{"compound": "GeBi2STe3", "system": "two-dimensional structure, in-plane uniaxial ε = +1.5%, ⊥ shortest lattice translation", "method": "DFT-PBE", "remark": "doubtful", "electron affinity [eV]": 4.96}
{"compound": "In2Ga2PAs3", "space_group": "R3m", "method": "B3LYP", "calculated direct gap E_g,dir [eV]": 0.836}
{"compound": "V6PN2", "space_group": "P312", "method": "DFT-PBE", "mean density of states in a window of roughly ±0.2 eV centred on E_F [states/eV per atom]": 0.658}
{"compound": "cesium hexafluorotitanate", "space_group": "P-3m1", "system": "-1.5% equibiaxial strain in (0001)", "measured": "unstrained Cs2TiF6 (P-3m1): volume 18.59 Å³/atom (295 K, diffraction)", "method": "PET-OMat-S+D3(BJ) (machine-learned potential)", "volume [A^3/atom]": 18.5}
{"compound": "W2MoS6", "space_group": "P3m1", "system": "+3% equibiaxial strain in (0001)", "method": "rVV10", "remark": "without LO-TO splitting", "ω_max(Γ) [cm^-1]": 429}
{"compound": "Li8GeO6", "space_group": "R-3", "system": "lattice fixed to that of Li8SnO6", "method": "HSE06@PBE", "calculated direct gap E_g,dir [eV]": 5.252}
{"compound": "MgZn4O5", "space_group": "P3m1", "system": "uniaxially strained by +3% along [1-100]", "method": "DFT-PBE", "effective mass of electrons [m₀]": 0.20}
{"compound": "tungsten phosphide", "space_group": "P-6m2", "system": "uniaxially strained by +1% along [11-20]", "measured": "unstrained WP (MnP type, Pnma): density 12.06 g/cm³ (direct density measurement)", "method": "DFT-PBE", "a [Å]": 3.249, "unit-cell parameter c [Å]": 3.205, "ρ [g/cm^3]": 12.10, "mean nearest-neighbour distance [Å]": 2.468, "minimum distance from W to its nearest neighbors [Å]": 2.468, "distance from tungsten to the furthest atom in its first coordination sphere [Å]": 2.473}
{"compound": "Zn2SnGeO6", "space_group": "R3", "method": "DFT-PBE", "remark": "doubtful", "hole effective mass (harmonic mean over directions) [m₀]": 2.459}
{"compound": "Hf3NbN4", "space_group": "P4/mmm", "method": "WC", "mean density of states in a window of roughly ±0.2 eV centred on E_F [states/eV per atom]": 0.342}
{"compound": "HfSnSe4", "space_group": "Cmmm", "method": "DFT-PBE", "mean density of states in a window of roughly ±0.2 eV centred on E_F [states/eV per atom]": 0.171}
{"compound": "gallium telluride", "system": "two-dimensional structure, lattice fixed to that of GaSe", "method": "DFT-r2SCAN", "calculated direct gap E_g,dir [eV]": 2.935}
{"compound": "Ga4PAsSb2", "space_group": "Pm", "system": "uniaxially strained by +1.2% along [100]", "method": "DFT-PBE", "calculated band-gap energy [eV]": 0.00}
{"compound": "Bi2TiMoO8", "space_group": "C2", "method": "MS2", "remark": "doubtful: it includes the strain energy of another functional's geometry", "E_form [eV/atom]": -1.93}
{"compound": "ScTaFe2", "space_group": "Fm-3m", "method": "DFT-r2SCAN", "aggregate compressional wave velocity V_P [km/s]": 5.798, "transverse wave speed c_T in a polycrystalline solid [km/s]": 3.248, "elastic Debye temperature θ_D [K]": 444.1}
{"compound": "Co2SSb2O", "space_group": "Pm", "system": "+0.75% equibiaxial strain in (010)", "method": "DFT-PBE", "volume [A^3/atom]": 16.1}